{"compound": "cubic Mg2CoO4", "space_group": "Fd-3m", "system": "Li_Mg defect, on 1 of 8 sublattice sites", "method": "PBE", "lattice parameter a [Å]": 8.386, "average of the 6 shortest interatomic distances from the doping site [Å]": 2.127, "volumetric strain based on volume per atom [%]": -0.773}
{"compound": "tetragonal SnWO4 (tin(II) tungstate)", "space_group": "I41md", "method": "r2SCAN", "enthalpy of formation [eV per atom]": -1.80, "measured": "SnWO4 (phase not stated): formation enthalpy -1163 kJ/mol (298 K)"}
{"compound": "rhombohedral BiSbSe3", "space_group": "R3m", "system": "atomically thin sheet, layer count 2", "method": "LDA", "theoretical E_gap [eV]": 0.34}
{"compound": "orthorhombic Cd5ZnP2As2", "space_group": "Cmmm", "method": "PBEsol", "N(E) within ~0.4 eV of EF [states/eV per atom]": 0.091}
{"compound": "Si3CGe2", "space_group": "Imm2", "system": "P substituting for Ge, 10% P", "method": "PBEsol", "N(E) within ~0.4 eV of EF [states/eV per atom]": 0.113}
{"compound": "Mo4Te7Se", "system": "sheet", "method": "PET-OMat-S (machine-learned potential)", "remark": "doubtful: the cell and its end members may not have kept one structure", "mixing energy relative to isostructural MoSe2 and MoTe2 sheets [meV atom⁻¹]": 7.096}
{"compound": "monoclinic W2V2S5Te3", "space_group": "Cm", "method": "PBEsol", "remark": "doubtful", "N(E) within ~0.4 eV of EF [states/eV per atom]": 0.467}
{"compound": "WZ gallium monoarsenide", "method": "PBEsol", "volume [A^3/atom]": 22.6, "measured": "GaAs (F-43m): volume 22.59 Å³/atom (diffraction)"}
{"compound": "tetragonal LaNi2P2", "space_group": "I4/mmm", "system": "V_Ni^{0} defect, 25 atoms per supercell, pure elements as reference", "method": "PBEsol", "remark": "doubtful: it includes the strain energy of another functional's geometry", "defect formation enthalpy ΔHf [eV]": 1.09}
{"compound": "zinc-blende indium mononitride", "system": "V_In^{0} defect, supercell size: 32 atoms", "method": "r2SCAN", "mean outward relaxation of the nearest neighbours around the defect [Å]": 0.242, "largest displacement of a host atom [Å]": 0.242}
{"compound": "trigonal TaWSSe3", "space_group": "P3m1", "system": "Se_W^{0} defect, 24 atoms per supercell, pure elements as reference", "method": "optB88-vdW", "remark": "doubtful: it includes the strain energy of another functional's geometry", "defect formation enthalpy ΔHf [eV]": 5.07}
{"compound": "hexagonal AuGaO2", "space_group": "P63/mmc", "system": "V_Ga^{0} defect, 32 atoms per supercell, pure elements as reference", "method": "PET-OMat-S (machine-learned potential)", "defect formation enthalpy ΔHf [eV]": 5.84}
{"compound": "trigonal CoPtCu", "space_group": "P3m1", "method": "SevenNet-l3i5 (machine-learned potential)", "min. optical phonon freq. at Γ (imag. as negative) [cm-1]": 74.70}
{"compound": "tetragonal LiCoPO4 (lithium cobalt(II) phosphate)", "space_group": "I-4", "system": "(100) facet, 11.9 Å thick", "method": "WC", "ionization potential (IP) [eV]": 5.48}
{"compound": "monoclinic cobalt monogermanide", "space_group": "C2/m", "system": "(100) facet, 11.4 Å thick", "method": "MS2", "E_vac − EF [eV]": 4.57}
{"compound": "monoclinic WMoSi4", "space_group": "C2/m", "method": "SevenNet-0 (machine-learned potential)", "volume [A^3/atom]": 13.7}
{"compound": "elpasolite Rb2NaCoF6", "system": "(110) facet, 6.1 Å thick", "method": "HSE06", "ionization potential (IP) [eV]": 8.44}
{"compound": "orthorhombic ScHO2", "space_group": "Cmc21", "system": "N_O defect (3-fold site), doped with 6.25% nitrogen", "method": "LDA", "remark": "doubtful: the cells may differ in a second way, such as a distortion that only some of them made, so their differences needn't come from the stated change", "maximum spin magnetic moment on a single atom [μB]": 0.558}
{"compound": "cubic ZnSe (zinc monoselenide)", "space_group": "Fm-3m", "method": "r2SCAN", "theoretical E_gap [eV]": 0.00, "measured": "ZnSe (F-43m): band gap 2.69 eV (direct)"}
{"compound": "rhombohedral InAlSb2", "space_group": "R3m", "system": "(11-20) facet, 9.0 Å thick", "method": "PBE", "E_vac − E_CBM [eV]": 3.95}
{"compound": "monoclinic NbMoS4", "space_group": "Cm", "system": "atomically thin sheet, 1L", "method": "PBE+D3(BJ)", "energy of cleavage [J/m^2]": 0.59}
{"compound": "trigonal GaAl2PAs2", "space_group": "P3m1", "system": "V_Ga^{0} defect, supercell size: 24 atoms", "method": "AM05", "remark": "doubtful: the moment doesn't fit the electron count, so bands are partly filled on this k-mesh", "net spin magnetization integrated over the cell [μB]": 0.519, "maximum spin magnetic moment on a single atom [μB]": 0.067}
{"compound": "AlSb", "space_group": "F-43m", "method": "PBE", "lattice parameter a [Å]": 6.232, "crystal density [g/cm3]": 4.082, "average nearest-neighbor distance ⟨dNN⟩ [Å]": 2.699, "minimum nearest-neighbour distance [Å]": 2.699, "measured": "a = 6.135 Å (zinc blende), density 4.26 g/cm³ (cubic, 298 K)"}
{"compound": "Ta2PdSe6", "space_group": "C2/m", "system": "sheet, 2 layers", "method": "PBE", "remark": "doubtful: it includes the strain energy of another functional's geometry", "energy of cleavage [J/m^2]": -0.10}
{"compound": "trigonal GaAlSb2", "space_group": "P3m1", "method": "PBE", "lattice parameter a [Å]": 4.388, "c-axis length [Å]": 7.224, "crystal density [g/cm3]": 4.690, "average nearest-neighbor distance ⟨dNN⟩ [Å]": 2.691, "minimum nearest-neighbour distance [Å]": 2.690}
{"compound": "rhombohedral Li2TaNbO6", "space_group": "R3", "method": "PBE0", "remark": "doubtful: it includes the strain energy of another functional's geometry", "E_mix (ref. LiTaO3 and LiNbO3, both R3c) [meV atom⁻¹]": 2.214}
{"compound": "rhombohedral MnVN2", "space_group": "R-3m", "system": "(11-20) facet, 4.3 Å thick", "method": "PBE", "E_vac − EF [eV]": 4.24}
{"compound": "orthorhombic GeTe (germanium(II) telluride)", "space_group": "Pnma", "system": "(100) facet, 12.0 Å thick", "method": "PBE", "ionization potential (IP) [eV]": 4.28}
{"compound": "tetragonal MoGeSi", "space_group": "I4mm", "system": "(110) facet, 6.9 Å thick", "method": "PBEsol", "remark": "doubtful: it includes the strain energy of another functional's geometry", "specific surface energy [J/m^2]": 2.15}
{"compound": "monoclinic YScAl4N6", "space_group": "Pm", "method": "PBEsol", "effective mass of electrons [m0]": 0.33}
{"compound": "monoclinic SnSi7", "space_group": "Pm", "system": "V_Si^{0} defect (site 5 of 14), Sn-rich limit, 32-atom supercell", "method": "WC", "remark": "doubtful: it includes the strain energy of another functional's geometry", "defect formation enthalpy ΔHf [eV]": 2.21}
{"compound": "monoclinic LuScSi2O7", "space_group": "C2", "system": "Lu_i^{0} defect, supercell size: 33 atoms", "method": "PBEsol", "remark": "doubtful", "theoretical max. energy gap near EF [eV]": 3.623}